Within SevenNet-l3i5 (machine-learned potential), tetragonal GaIr₃V₂ (space group P4/mmm) is found to have a formation energy from the elements of -0.49 eV/atom. Within TPSS, hcp metallic silver (space group P6₃/mmc) (biaxially strained by -1% in the (11-20) plane) is found to have a DOS within ~0.2 eV of EF of 0.279 states/eV per atom and a ⟨vF⟩ of 13.54 10⁵ m/s. Within MACE-MPA-0 (machine-learned potential), trigonal MgBaO₂ (space group P3₁21) is found to have a cell volume per atom of 17.6 Å^3/atom. gallium monoarsenide (uniaxial strain ∥ [001]: +4.5%) was studied in SCAN, where its cell volume per atom equals 23.2 Å^3/atom. Experimentally, unstrained GaAs (F-43m) has a volume of 22.59 Å³/atom (diffraction). orthorhombic CuRu₄Ta₃ (space group Pmmm) was studied in MACE-MPA-0 (machine-learned potential), where its incompressibility equals 257 GPa. zinc blende cadmium monosulfide (space group F-43m) (uniaxial strain ∥ [110]: -1%) was studied in SOGGA11-X, where its calculated band gap equals 3.86 eV. Measurements on unstrained CdS (sphalerite, F-43m) find a band gap of 2.42 eV (298 K). monoclinic NiGe₃Se₂Te₂ (space group Cm) (in the unit cell of SnGe₃Se₂Te₂) was studied in r²SCAN (remark: without LO-TO splitting), where its ω_max(Γ) equals 228 cm^-1. Within HSE06+D3, monoclinic GaBrI₂ (space group C2/m) (under 4.5 GPa) (remark: without LO-TO splitting) is found to have an ω_max(Γ) of 301 cm^-1. Within r2SCAN+D3(BJ)-ATM, hexagonal GaSc₃O (space group P6₃/mmc) is found to have a formation energy from the elements of -1.64 eV/atom. orthorhombic Ni₃Rh₂ (space group Immm) (biaxially strained by -1% in the (100) plane) was studied in HSE, where its calculated band gap equals 0.00 eV. Within GGA-PBEsol, AlB2-type lutetium diboride (remark: doubtful) is found to have a Γ-point frequency of the computational cell's topmost phonon branch of 711.7 cm^-1. Within HSE, orthorhombic Zn₃SSeTe (space group Imm2) is found to have a Γ-point frequency of the computational cell's topmost phonon branch of 279.5 cm^-1. orthorhombic RbCsC₂N₂ (space group Pmm2) was studied in r²SCAN (remark: doubtful: the cell and its end members may not have kept one structure), where its mixing energy relative to RbCN and CsCN in the Pmmn structure equals 9.947 meV per atom. Within r2SCAN+D3(BJ)-ATM, hexagonal CaNaAt₃ (space group P6₃/mmc) (under 3 GPa) is found to have a lowest zone-centre optic mode frequency (negative when imaginary) of -69.46 cm^-1, an average high-frequency dielectric constant of 4.265, a long-wavelength refractive index n∞ averaged over polarisation directions of 2.065 and a ne − no of -0.067. Within HSE, SnZrCl6 (space group R-3) (+1.6% uniaxial strain along [0001], other dimensions held) (remark: without LO-TO splitting) is found to have an ω_max(Γ) of 325 cm^-1. Within r²SCAN, tetragonal Co₄WMoAl₆ (space group I4/mmm) (in the unit cell of Ti₆MoWCo₄) is found to have a lowest zone-centre optic mode frequency (negative when imaginary) of -104.8 cm^-1. orthorhombic Ru₂MoNb₃ (space group Cmmm) (biaxially strained by +0.75% in the (001) plane) was studied in HSE, where its cell volume per atom equals 16.0 Å^3/atom. tetragonal RuSc₂Mg₃ (space group P4/mmm) was studied in r2SCAN-L, where its DOS within ~0.2 eV of EF equals 0.443 states/eV per atom. ScAgSe2 (space group P3m1) was studied in DFT-LDA, where its directionally averaged hole effective mass (harmonic mean) equals 0.292 mₑ. Within r²SCAN, orthorhombic K₃Rb₃OTe₂ (space group Fmm2) is found to have a cell volume per atom of 35.9 Å^3/atom. trigonal PtTi₂S₃Se₃ (space group P3m1) was studied in HSE06+D3(BJ), where its calculated lowest direct bandgap equals 0.584 eV, its GH equals 36.00 GPa, its modulus of elasticity (Hill average) equals 87.68 GPa, its elastic stiffness c11 equals 157.4 GPa, its elastic stiffness c12 equals 39.88 GPa and its elastic stiffness c13 equals 21.85 GPa. cubic BiGaNb₆ (space group Pm-3) was studied in vdW-DF3-opt1, where its formation energy from the elements equals -0.06 eV/atom. monoclinic TeSe₃O₈ (space group C2) was studied in r2SCAN+D3(BJ)-ATM, where its average high-frequency dielectric constant equals 4.629 and its long-wavelength refractive index n∞ averaged over polarisation directions equals 2.151. rhombohedral GaIn₄P₂Sb₃ (space group R3m) (biaxially strained by +2% in the (0001) plane) was studied in r²SCAN (remark: without LO-TO splitting), where its ω_max(Γ) equals 332 cm^-1.